Computed values

When AlOCl in Pca21 is calculated with HSE06+D3, the net moment is 0.00 μB per atom.

When NiAs-type CrS in P63/mmc is calculated with r2SCAN+rVV10, the net moment is 0.00 μB per atom.

When hexagonal NdP$_{3}$O$_{9}$·3H$_{2}$O in P$\bar{6}$ is calculated with r2SCAN+rVV10 (remark: 4f moments left out), the net moment is 0.00 μB per atom.

When tetragonal F$_{4}$MgNa$_{2}$ in I4/mmm is calculated with r2SCAN0, the net moment is 0.00 μB per atom.

When AcOBr in P4/nmm is calculated with rev-vdW-DF2, the net moment is 0.00 μB per atom.

We ran r²SCAN on LaLuO3 in Pnma and found that its net moment is 0.00 μB per atom.

When monoclinic Fe$_{5}$NaO$_{8}$ in C2/m is calculated with r2SCAN+U, the net moment is 0.36 μB per atom.

We ran r²SCAN on triclinic Li$_{2}$Mg$_{5}$Ni$_{3}$O$_{10}$ in P1 and found that its net moment is 0.00 μB per atom.

When cubic O$_{8}$SiSn$_{6}$ in F$\bar{4}$3m is calculated with r²SCAN, the net moment is 0.00 μB per atom.

When hexagonal Al$_{2}$Ni$_{3}$Y in P6/mmm is calculated with PBE, the net moment is 0.00 μB per atom.

We ran r²SCAN on monoclinic AsCl$_{5}$V$_{4}$ in C2/m and found that its net moment is 0.00 μB per atom.

We ran PBE on hexagonal B$_{2}$Fe$_{3}$Ta in P6/mmm and found that its net moment is 0.14 μB per atom.

We ran r²SCAN on rhombohedral Ni$_{9}$ScZr$_{2}$ in R$\bar{3}$m and found that its net moment is 0.00 μB per atom.

We ran r2SCAN+rVV10 on AgScTe2 in P-3m1 and found that its net moment is 0.00 μB per atom.

We ran r²SCAN on hexagonal Au$_{2}$LaPd$_{3}$ in P6/mmm and found that its net moment is 0.00 μB per atom.

We ran r2SCAN+U on BaFeO3 in C2/c and found that its net moment is 0.00 μB per atom. When BaFeO3 (cubic perovskite, Pm-3m) is measured, the saturation moment per atom is 0.7 μB (powder, in a saturating field, magnetisation).

When monoclinic Cs$_{2}$F$_{9}$Mn$_{2}$Rb in C2 is calculated with r2SCAN+U+rVV10 (remark: the magnetic order is undecided), the net moment is 0.57 μB per atom.

When tetragonal CN$_{2}$Np$_{2}$Y in P4/nmm is calculated with r²SCAN (remark: the magnetic order is undecided), the net moment is 0.00 μB per atom.

When hexagonal H$_{3}$ScTe$_{3}$Y$_{2}$ in P$\bar{6}$2m is calculated with r2SCAN+rVV10, the net moment is 0.00 μB per atom.

When triclinic F$_{6}$FeRu in P$\bar{1}$ is calculated with r2SCAN+rVV10, the net moment is 0.00 μB per atom.

When trigonal CuN$_{3}$Zr$_{6}$ in P$\bar{3}$1m is calculated with rev-vdW-DF2, the net moment is 0.00 μB per atom.

When triclinic O$_{7}$Pb$_{2}$Rb$_{4}$Ti$_{3}$ in P$\bar{1}$ is calculated with r2SCAN+rVV10, the net moment is 0.00 μB per atom.

We ran r²SCAN on Fe4Co4C in I4/mmm and found that its net moment is 1.99 μB per atom.

We ran r2SCAN+D4 on monoclinic BrCl$_{3}$Pt$_{2}$ in P2$_{1}$ and found that its net moment is 0.00 μB per atom.

When cubic PtTiZn$_{2}$ in F$\bar{4}$3m is calculated with r²SCAN, the net moment is 0.00 μB per atom.

We ran rev-vdW-DF2 on Ti2RhH2 in I4/mmm and found that its net moment is 0.00 μB per atom.

When orthorhombic LiLuO$_{2}$ in Pbca is calculated with r²SCAN, the net moment is 0.00 μB per atom.

When rhombohedral I$_{6}$SrV in R3 is calculated with r2SCAN+rVV10, the net moment is 0.12 μB per atom.

We ran r2SCAN+U on orthorhombic ferric antimonate in Pmn2$_{1}$ and found that its net moment is 0.00 μB per atom.

When Ba2HfSnO6 in Fm-3m is calculated with HSE06, the net moment is 0.00 μB per atom.

We ran r²SCAN on cubic AuH$_{6}$Na$_{2}$ in Fm$\bar{3}$m and found that its net moment is 0.00 μB per atom.

When Eu1 N2 O3 P2 in C2 is calculated with r²SCAN (remark: the magnetic order is undecided), the net moment is 0.88 μB per atom.